Computed values

## Pd₄Te (P-42₁c, #114)
r²SCAN+SOC results
cell volume per atom: 17.2 Å3/atom

## HfO2 (Pca21), -3% biaxial strain in the (001) plane
r²SCAN results
strain energy per atom: 32.32 meV per atom
mean in-plane stress σ∥ (positive = tensile): -16.15 GPa

## CdBeSe₂ (Cm, #8), -2.25% biaxial strain in the (010) plane, other dimensions held
PBE0 results
computed Eg (direct): 3.409 eV

## InScLuMg (F-43m, #216)
SG4 results
bulk modulus K: 62 GPa

## TiAs₂O₆ClF (P3, #143)
rVV10 results
remark: doubtful: it relaxed to a cell whose proportions differ from the given one's by over 8%
bulk modulus K: 20 GPa

## Sr5MgO6 (C2/m), +3% biaxial strain in the (100) plane, other dimensions held
GGA-PBEsol results
strain energy per atom: 19.16 meV per atom
mean in-plane stress σ∥ (positive = tensile): 6.159 GPa

## Sr2CaRuO6 (I4/m)
r²SCAN results
cell volume per atom: 13.5 Å3/atom

## BiAcRb₂S₄ (P2/m, #10), at 2 GPa
r²SCAN results
d_max from Rb to its first coordination shell: 3.352 Å
relative change in volume ΔV/V0: -4.508 %

## GaAl4N5 (I-4)
r²SCAN results
formation enthalpy: -1.47 eV/atom

## GaCuSTe (P-3m1, #164)
r²SCAN+D3(BJ) results
density: 5.302 g/cc
average nearest-neighbor distance ⟨dNN⟩: 2.396 Å
lattice constant a: 3.686 Å
unit cell dimension c: 15.60 Å
average Cu-site bond length (4 nearest neighbors): 2.462 Å

## BaBiO2I (I4mm)
evGW0@r²SCAN results
computed Eg (direct): 3.770 eV

## CuAgCd (I4mm, #107)
SOGGA11 results
electronic density of states near the Fermi level (within about 0.2 eV): 0.296 states/eV per atom
mean carrier speed at the Fermi energy: 11.81 10⁵ m/s

## GaCaSrSbO₆ (I-4, #82)
MACE-MPA-0 (machine-learned potential) results
cell volume per atom: 12.4 Å3/atom

## HfScC₂ (P6₃/mmc, #194)
OFR2 results
formation enthalpy: -0.75 eV/atom

## GaHfSc₂ (P4/mmm, #123)
SG4 results
ρλ perpendicular to the c-axis: 10.91 10⁻¹⁶ Ω m²
c-axis resistivity–mean free path product: 19.63 10⁻¹⁶ Ω m²

## Al₃MgO (Pm-3m, #221)
r²SCAN results
cell volume per atom: 15.6 Å3/atom

## Sn₂CaSrO₆ (Imm2, #44), on the lattice of SrPbSn2O6
GGA-PBEsol results
computed E_gap: 1.76 eV

## In₃PdIrTi₃ (P-6, #174)
r²SCAN+SOC results
electronic density of states near the Fermi level (within about 0.2 eV): 0.670 states/eV per atom

## Ga₂Se₂Te (I4₁md, #109), -4.5% biaxial strain in the (110) plane
HSE results
lattice constant a: 7.323 Å
unit cell dimension c: 10.41 Å
density: 5.072 g/cc
average nearest-neighbor distance ⟨dNN⟩: 2.435 Å
minimum distance from Se to its nearest neighbors: 2.403 Å
d_max from Se to its first coordination shell: 2.473 Å
expt.: unstrained Ga2Se2Te (I41md): a = 7.261, c = 10.72 Å (diffraction)

## BeHg2Zn2Se5 (I-4m2), +1.2% uniaxial strain along [100]
HSE results
cell volume per atom: 24.2 Å3/atom

## HfMoPtS6 (P3m1)
BEEF-vdW results
electronic density of states near the Fermi level (within about 0.2 eV): 0.186 states/eV per atom

## Au2Pd2SnSb (I4mm)
DFT-LDA results
remark: doubtful: it includes the strain energy of another functional's geometry
formation enthalpy: -0.26 eV/atom

## GaAgO₂ (I-42d, #122), +2.4% uniaxial strain along [110]
GGA-PBEsol results
computed E_gap: 0.00 eV
expt.: unstrained GaAgO2 (α, R-3m): band gap 2.4 eV

## Cu₄Sr₃BaSb₄ (C2/m, #12)
HSE results
cell volume per atom: 27.1 Å3/atom

## La2SrSnO6 (R-3)
PBEsol+D3(BJ) results
computed Eg (direct): 4.137 eV

## AuRhNb₆ (Pm-3, #200)
GGA-PBEsol results
formation enthalpy: -0.21 eV/atom

## RuVNb (Cm, #8)
AM05 results
electronic density of states near the Fermi level (within about 0.4 eV): 0.918 states/eV per atom

## alpha-PbO, -1.5% uniaxial strain along [001]
rev-vdW-DF2 results
remark: without LO-TO splitting
highest phonon wavenumber at q = 0 (without LO–TO splitting): 394 cm-1

## In3AlAs4 (P3m1)
SCAN0 results
cell volume per atom: 26.3 Å3/atom

## Ni₂Ir₂WMo₃ (Fmm2, #42)
GGA-PBEsol results
polycrystalline longitudinal elastic wave velocity vl: 5.816 km s⁻¹
polycrystalline transverse sound velocity: 3.125 km s⁻¹
θD from the mean sound velocity: 433.5 K

## VNbC (P2₁/m, #11)
r²SCAN results
cell volume per atom: 12.6 Å3/atom

## Sn₂Co₂Sr (I4/mmm, #139)
SevenNet-0 (machine-learned potential) results
remark: doubtful: it relaxed to a cell whose proportions differ from the given one's by over 8%
formation enthalpy: -0.17 eV/atom